Calculated properties

[DFT-r2SCAN] Nb4CN3 [C2/m, monoclinic], atomic ordering with P-3m1 symmetry (remark: doubtful: it includes the strain energy of another functional's geometry): energy relative to the Pmm2 ordering = -4.824 meV per atom
[DFT-PBE] α-Mg: ρλ figure of merit for c-axis transport = 9.217 10⁻¹⁶ Ω m²
[DFT-r2SCAN] InCu7O4 [C2/m] (remark: without LO-TO splitting): highest Γ-point phonon frequency = 657 cm-1
[DFT-PBE] NbTa2O6 [P-3m1, trigonal], +2.4% biaxial strain parallel to (0001): density of states within about 0.2 eV of the Fermi energy = 0.491 states/eV per atom, strain energy Es = 11.90 meV per atom, average in-plane stress (σxx + σyy)/2 (tensile > 0) = 7.608 GPa
[EAM (force field)] Fe5Co3Ni2 [Cmmm], +1% biaxial strain in the (001) plane: strain energy Es = 0.499 meV per atom, average in-plane stress (σxx + σyy)/2 (tensile > 0) = 0.654 GPa
[DFT-PBE] TiVC2 [R-3m, rhombohedral], -3% biaxial strain parallel to (11-20): density of states within about 0.2 eV of the Fermi energy = 0.395 states/eV per atom, average Fermi velocity = 4.186 10⁵ m/s, average in-plane stress (σxx + σyy)/2 (tensile > 0) = -20.50 GPa
[PET-MAD-S 1.6+D3(BJ) (machine-learned potential)] Y6ScAlN8 [C2/m, monoclinic]: formation energy = -1.92 eV per atom
[DFT (LDA)] rock-salt TaC [Fm-3m]: cell volume per atom = 10.8 A^3/atom [experiment: volume 11.04 Å³/atom (diffraction)]
[PBE+U] Bi2Co4O9 [Pbam]: net magnetization = 0.00 μB per atom
[DFT (LDA)] FeAl [Pm-3m, cubic], +1.2% biaxial strain parallel to (001): lowest zone-centre optic mode frequency (negative when imaginary) = 355.1 cm-1
[DFT-PBE] Ta2O5 [Pbam, orthorhombic] (remark: doubtful: it includes the strain energy of another functional's geometry): E − E(Pmm2) = 8.52 meV per atom
[rev-vdW-DF2] W3MoSe7Te [P3m1, trigonal], +2% [1-100] uniaxial strain: strain energy Es = 4.030 meV per atom, σ_uniaxial (tensile > 0) = 3.204 GPa
[GFN1-xTB (tight binding)] Ti2C [Fd-3m], -1.6% biaxial strain in the (110) plane: cell volume per atom = 12.5 A^3/atom
[DFT-PBEsol] Ba3SnS5 [I4/mcm, tetragonal]: a-axis length = 8.358 angstrom, unit-cell edge length c = 14.37 angstrom, density = 4.572 g/cm3, average nearest-neighbour interatomic distance = 2.723 angstrom, shortest Sn–X distance (X in the first shell) = 2.363 angstrom, largest Sn–ligand distance in the first coordination shell = 2.363 angstrom
[PBE0@PBE] CdCl2 [R-3m, rhombohedral]: computed band gap = 5.49 eV [experiment: band gap 6.4 eV (single crystal, near-normal-incidence reflectance)]
[DFT-PBEsol] GaAlB2N4 [P3m1, trigonal]: density of states within about 0.2 eV of the Fermi energy = 0.164 states/eV per atom
[WC] Ni6Ge2P [P-62m, hexagonal]: density of states within about 0.2 eV of the Fermi energy = 0.226 states/eV per atom
[GFN1-xTB (tight binding)] SiC [R-3m, rhombohedral]: G_Hill = 124.9 GPa, polycrystalline Young's modulus (Hill) = 309.2 GPa, C11 = 381.9 GPa, C12 = 105.6 GPa, C13 = 84.92 GPa, C33 = 459.8 GPa [experiment: SiC (hexagonal, P63mc): Young's modulus 400 GPa (single crystal, whisker); SiC (phase not stated): shear modulus 186 GPa]
[DFT-PBE] TmMnB4 [Pbam, orthorhombic]: formation energy = -0.68 eV per atom
[SevenNet-0 (machine-learned potential)] PtHgO2 [P21/c], +1% uniaxial strain along [010] (remark: doubtful: it relaxed to a cell whose proportions differ from the given one's by over 8%): cell volume per atom = 15.6 A^3/atom
[DFT-PBE] Ga2AlAs3 [I-4m2, tetragonal]: cell volume per atom = 23.7 A^3/atom
[MS2] RuCo3Ni2 [Pmmm]: density of states within about 0.2 eV of the Fermi energy = 0.928 states/eV per atom, spin polarization around the Fermi energy = -16.53 %, maximum spin magnetic moment on a single atom = 1.826 μ_B
[WC] ZrSnS4, free-standing 2D crystal, under an in-plane biaxial strain of +1% (remark: doubtful: the gap is so narrow that the bands may be inverted): directionally averaged hole effective mass (harmonic mean) = 0.333 m_e
[PET-OMat-S (machine-learned potential)] CuAu-ordered GaAlN2, -2% [001] uniaxial strain (remark: without LO-TO splitting): highest Γ-point phonon frequency = 672 cm-1
[vdW-DF-C09] H2NiO2 [P-3m1, trigonal], +0.75% biaxial strain parallel to (0001): maximum spin magnetic moment on a single atom = 1.582 μ_B, strain energy Es = 0.623 meV per atom, average in-plane stress (σxx + σyy)/2 (tensile > 0) = 1.901 GPa [experiment: unstrained H2NiO2 (beta, brucite type, P-3m1): ordered moment 2 μB (powder, for Ni, neutron diffraction)]
[DFT-PBE] NaLiC2 [Imm2, orthorhombic], +3% biaxial strain parallel to (010): electron effective mass m* = 0.79 m_e
[WC] Hg5STe4 [R3m, rhombohedral] (remark: doubtful: it includes the strain energy of another functional's geometry): formation energy = -0.09 eV per atom
[DFT-PBEsol] CaZrPd4Bi2 [R-3m, rhombohedral]: a-axis length = 4.768 angstrom, unit-cell edge length c = 24.00 angstrom, density = 10.28 g/cm3, average nearest-neighbour interatomic distance = 2.788 angstrom, shortest Bi–X distance (X in the first shell) = 2.812 angstrom, largest Bi–ligand distance in the first coordination shell = 3.451 angstrom
[rev-vdW-DF2] SnMoO5 [P2_1/m, monoclinic], +0.8% biaxial strain parallel to (001): cell volume per atom = 12.8 A^3/atom
[PET-MAD-S 1.6 (machine-learned potential)] TiHfSi4 [F222, orthorhombic] (remark: without LO-TO splitting): highest Γ-point phonon frequency = 382 cm-1
[r²SCAN+rVV10] NaTaO3 [P4/mbm, tetragonal], under an applied pressure of 8 GPa (remark: doubtful: it includes the strain energy of another functional's geometry): enthalpy with the Pm-3m phase taken as zero = -47.69 meV per atom
[PET-OMAD-S (machine-learned potential)] TiTaC2 [C2/m, monoclinic]: cell volume per atom = 10.4 A^3/atom